[r2SCAN meta-GGA] MnP-type PdSi (space group Pnma), Pd-site Co (Co(Pd)), 1 in 16: mean density of states in a window of roughly ±0.4 eV centred on E_F = 0.263 states/eV per atom
[DFT (PBEsol)] KTlS (space group P2_1/m): min. optical phonon freq. at Γ (imag. as negative) = 46.03 cm-1
[MACE-MPA-0 (machine-learned potential)] SrTa2O6 (space group P-31m): volume per atom = 14.9 Å3/atom; vs expt.: SrTa2O6 (Pnma): volume = 13.12 Å³/atom (diffraction)
[r2SCAN+rVV10] VPd3 (space group Pm-3m), (111) slab, 6.6 Å film: electron work function = 4.77 eV
[HSEsol] ZrMnGa5 (space group P4/mmm), Ga-site Pb (Pb(Ga)) (12-fold site), 1 in 20: mean density of states in a window of roughly ±0.4 eV centred on E_F = 0.352 states/eV per atom, spin polarization P close to the Fermi level = -8.08 %, largest on-site spin moment = 3.154 Bohr magnetons
[PET-OMat-S (machine-learned potential)] RuAsSe (space group P21): K_0 = 134 GPa
[DFT (PBEsol)] ordered AgGa0.5Al0.5Se2 (space group I-4), neutral Ag antisite on the Al site (Ag(Al)), 32-atom cell, from the pure elements: E_f = 2.92 eV
[HSE06 hybrid DFT] Nb2VWC3 (space group R3m), (11-20) slab, 6.1 Å film: mean density of states in a window of roughly ±0.2 eV centred on E_F = 0.343 states/eV per atom